According to r2SCAN, CaMgCoSnS4 (space group Pm) has a cell volume per atom of 22.3 Å^3/atom.
At the r²SCAN+rVV10 level, CdTe (space group Pnma) shows a cell volume per atom of 35.6 Å^3/atom. In experiments on CdTe (F-43m), the volume is 34.01 Å³/atom (diffraction).
According to r2SCAN, FeCo3BeB (space group C2) has a cell volume per atom of 9.1 Å^3/atom.
According to r2SCAN, TiCaC (space group P-3m1, No. 164) has a cell volume per atom of 18.1 Å^3/atom.
At the r2SCAN level, Ga5Ge2 (space group Cmce) shows a cell volume per atom of 20.3 Å^3/atom.
At the PBEsol level, ZrTa2N2 (space group R-3m) shows a cell volume per atom of 12.6 Å^3/atom.
At the r2SCAN level, CoKO2 (space group I-42d, No. 122) shows a cell volume per atom of 14.6 Å^3/atom. In the lab, CoKO2 (P4/nmm) shows a volume of 14.36 Å³/atom (diffraction).
At the r²SCAN+rVV10 level, BiAgS (space group Pnma, No. 62) shows a cell volume per atom of 27.6 Å^3/atom.
At the r²SCAN+rVV10 level, Sc3BiO6 (space group P2/c, No. 13) shows a cell volume per atom of 12.8 Å^3/atom.
At the r²SCAN+rVV10 level, In2NiTe4 (space group P-3m1, No. 164) shows a cell volume per atom of 31.4 Å^3/atom.
According to r2SCAN, Ga2Sr2Si3O9 (space group R3, No. 146) has a cell volume per atom of 15.6 Å^3/atom.
According to r2SCAN, CaCl2 (space group Fm-3m, No. 225) has a cell volume per atom of 25.1 Å^3/atom. Measurements on CaCl2 (Pnnm) find a volume of 28.09 Å³/atom (diffraction).